Formula	Space group	Case	Method	Remark	Result	observed
ordered Sn₀.₁Ge₀.₉	No. 119	-	MACE-MPA-0 (machine-learned potential)	-	C44 42.14 GPa; Poisson's ratio (Voigt–Reuss–Hill average) 0.282; empirically estimated Vickers hardness 5.151 GPa; longitudinal sound velocity vl (polycrystalline) 4.629 km s⁻¹; polycrystalline transverse sound velocity 2.549 km s⁻¹; Debye temperature (elastic) 291.5 K	-
Sc₃Pb	No. 194	-	r2SCAN meta-GGA	without LO-TO splitting	ω_max(Γ) 238 cm^-1	-
Pb7S2Se3Te2	R3m	-	HSE12s	-	computed band-gap energy 1.1 eV	-
TeO2	C2	-1.5% biaxial strain in the (100) plane	r2SCAN meta-GGA	-	εs 17	unstrained TeO2 (P41212): static permittivity 23.4 (single crystal, 298 K)
ordered Mo₀.₂₅W₀.₇₅O₃	No. 75	-	r2SCAN meta-GGA	-	effective mass of electrons 0.28 mₑ	-
Mn₃FeNi₂	No. 123	+3% biaxial strain in the (110) plane	vdW-DF-cx	doubtful: the cells may be in different spin or electronic states, so their differences needn't come from the stated change	net magnetization 2.4 Bohr magnetons per atom	-
ordered In₀.₂₅Ga₀.₂₅Al₀.₅Sb	No. 115	-	GGA-PBEsol	-	cell volume per atom 30 Å^3/atom	-
Ti₂InN	No. 166	-	optB88-vdW	doubtful: it includes the strain energy of another functional's geometry	relative energy E_rel (reference: P63/mmc structure) 31.42 meV atom⁻¹	-
BaZn₂AlGe	No. 44	-	PET-MAD-S 1.6 (machine-learned potential)	-	B0 54 GPa	-
V5Ga	Cmmm	-	GGA-PBEsol	-	cell volume per atom 13 Å^3/atom	-
In2SbGaAlAs5	Cm	+4.5% uniaxial strain along [001]	SevenNet-0 (machine-learned potential)	-	lowest zone-centre optic mode frequency (negative when imaginary) 32.65 cm^-1	-
Nb₄Pd	No. 69	-	vdW-DF3-opt2	-	cell volume per atom 17 Å^3/atom	-
chalcopyrite copper aluminum diselenide	No. 122	+0.75% uniaxial strain along [110]	GGA-PBEsol	without LO-TO splitting	ω_max(Γ) 357 cm^-1	-
Sr₂GeO₄ (strontium orthogermanate)	No. 70	-	GGA-PBEsol	-	heat of formation -2.6 eV per atom	-
ordered In₀.₄Ga₀.₄Al₀.₂As	No. 119	-	r2SCAN meta-GGA	-	computed band-gap energy 0.7 eV	-
ordered Cu₂Sn₀.₅Si₀.₅S₃	No. 8	-2.4% biaxial strain in the (001) plane	r2SCAN+D3(BJ)	-	computed lowest direct bandgap 0.653 eV	unstrained Cu2Sn0.5Si0.5S3 (alloy, Cc): band gap 1.4 eV
KRbS	No. 131	-	GGA-PBEsol	-	C13 11.64 GPa; C33 33.64 GPa; C44 6.85 GPa; Poisson's ratio (Voigt–Reuss–Hill average) 0.307; longitudinal sound velocity vl (polycrystalline) 3.506 km s⁻¹; polycrystalline transverse sound velocity 1.851 km s⁻¹	-
Co₂Si₃	No. 164	-	OFR2	-	cell volume per atom 12 Å^3/atom	-
GaN (gallium nitride)	No. 136	-	vdW-DF3-opt2	-	heat of formation -0.5 eV per atom	GaN (P63mc): formation enthalpy -37.7 kcal/mol (N2 equilibrium pressure)
InAs (indium arsenide)	No. 129	-	HISS	doubtful	D(E) averaged from about 0.2 eV below to about 0.2 eV above EF 0.172 states/eV per atom; mean carrier speed at the Fermi energy 4.752 10⁵ m/s	-
SrLa2SnO6	R3	at 4 GPa	GGA-PBEsol	-	lowest zone-centre optic mode frequency (negative when imaginary) 106.5 cm^-1; mean clamped-ion dielectric constant 4.436; long-wavelength refractive index n∞ averaged over polarisation directions 2.106; double refraction (ne − no) -0.075	-
V6RhNi	Pm-3	-	GGA-PBEsol	-	room-temperature resistivity 71 micro-ohm cm	-
Ba₂TlTaO₆	No. 225	-	LC-ωPBE	-	computed lowest direct bandgap 9.840 eV	-
chalcopyrite CuGaSe2	I-42d	+2.25% biaxial strain in the (110) plane	PET-OMat-S+D3(BJ) (machine-learned potential)	without LO-TO splitting	ω_max(Γ) 236 cm^-1	unstrained CuGaSe2 (chalcopyrite, I-42d): highest zone-centre phonon 273 cm⁻¹ (single crystal, E mode, Raman)